{"formula": "tetragonal Zr₂InRbO₆", "sg": "I4̄2m, #121", "case": "P = 4 GPa", "xc": "GGA-PBE", "remark": "without LO-TO splitting", "maximum zone-center phonon frequency (no LO-TO splitting) [cm-1]": 770}
{"formula": "tetragonal ZnMgO₂", "sg": "I4̄2d, #122", "xc": "GGA-PBE", "remark": "without LO-TO splitting", "maximum zone-center phonon frequency (no LO-TO splitting) [cm-1]": 529}
{"formula": "GaN", "case": "uniaxially strained by -1.2% along [11̄00]", "xc": "optB88-vdW", "remark": "without LO-TO splitting", "maximum zone-center phonon frequency (no LO-TO splitting) [cm-1]": 658, "lab value": "unstrained GaN (P63mc): highest zone-centre phonon = 692 cm⁻¹ (300 K, inelastic x-ray scattering)"}
{"formula": "tetragonal Ga₄NP₂Sb", "sg": "P4̄m2, #115", "xc": "PET-OMAD-S (machine-learned potential)", "remark": "without LO-TO splitting", "maximum zone-center phonon frequency (no LO-TO splitting) [cm-1]": 445}
{"formula": "Mg2ZrGeO6", "sg": "R3", "xc": "SevenNet-0 (machine-learned potential)", "remark": "without LO-TO splitting", "maximum zone-center phonon frequency (no LO-TO splitting) [cm-1]": 649}
{"formula": "orthorhombic WMnSi₂", "sg": "Amm2, #38", "xc": "PET-OMat-S (machine-learned potential)", "remark": "without LO-TO splitting", "maximum zone-center phonon frequency (no LO-TO splitting) [cm-1]": 513}
{"formula": "cubic BiTaK₂O₆", "sg": "Fm3̄m, #225", "xc": "r2SCAN+D3(BJ)-ATM", "remark": "without LO-TO splitting", "maximum zone-center phonon frequency (no LO-TO splitting) [cm-1]": 848}
{"formula": "wurtzite GaP", "case": "(101̄0) biaxial strain, ε = +1%", "xc": "LDA", "remark": "without LO-TO splitting", "maximum zone-center phonon frequency (no LO-TO splitting) [cm-1]": 369, "lab value": "unstrained GaP (zincblende, F-43m): highest zone-centre phonon = 365 cm⁻¹ (quoted experimental phonon frequency)"}